{"compound": "AuAlS2", "space_group": "C2/c", "method": "r²SCAN", "static relative permittivity": 11.6}
{"compound": "IrPd3Al4", "space_group": "P4/mmm", "method": "PBEsol", "electron-phonon resistivity at 300 K [μΩ·cm]": 12.0}
{"compound": "W2S3Te", "space_group": "#6", "method": "optPBE-vdW", "CBM effective mass [mₑ]": 0.59}
{"compound": "Mg2CdZnO4", "space_group": "R-3m", "system": "at 5 GPa", "method": "PBEsol", "V/N [A^3/atom]": 10.1}
{"compound": "L12 TiPd3", "space_group": "#221", "system": "biaxially strained by +1.5% in the (111) plane", "lab value": "unstrained TiPd3 (Pm-3m): volume 13.94 Å³/atom (diffraction)", "method": "r2SCAN+rVV10", "V/N [A^3/atom]": 15.0}
{"compound": "Rb2ZnO2", "space_group": "#72", "lab value": "Rb2ZnO2 (P21/c): volume 21.15 Å³/atom (diffraction)", "method": "r²SCAN", "V/N [A^3/atom]": 18.8}
{"compound": "MgZn3O4", "space_group": "#166", "system": "4 GPa", "method": "PET-OMat-S (machine-learned potential)", "V/N [A^3/atom]": 9.8}
{"compound": "Ba4H4ICl3", "space_group": "#107", "method": "r²SCAN", "CBM effective mass [mₑ]": 0.55}
{"compound": "β-RuP4", "space_group": "P-1", "lab value": "volume 15.44 Å³/atom (diffraction)", "method": "HSE06", "V/N [A^3/atom]": 15.4}
{"compound": "TiSn3S4Se4", "space_group": "#156", "method": "LDA", "remark": "doubtful: the gap is so narrow that the bands may be inverted", "directional harmonic mean hole mass ⟨1/mh*⟩⁻¹ [mₑ]": 0.455}
{"compound": "CsZnSb", "space_group": "#160", "method": "PET-OMat-S (machine-learned potential)", "GH [GPa]": 7.94, "VRH Young's modulus [GPa]": 20.92, "single-crystal elastic constant C11 [GPa]": 55.20, "single-crystal elastic constant C12 [GPa]": 11.93, "single-crystal elastic constant C13 [GPa]": 3.67, "single-crystal elastic constant C33 [GPa]": 31.54}
{"compound": "NbRuIr", "space_group": "P63/mmc", "method": "vdW-DF-cx", "near-Fermi-level density of states (DOS, window half-width ≈ 0.2 eV) [states/eV per atom]": 0.630}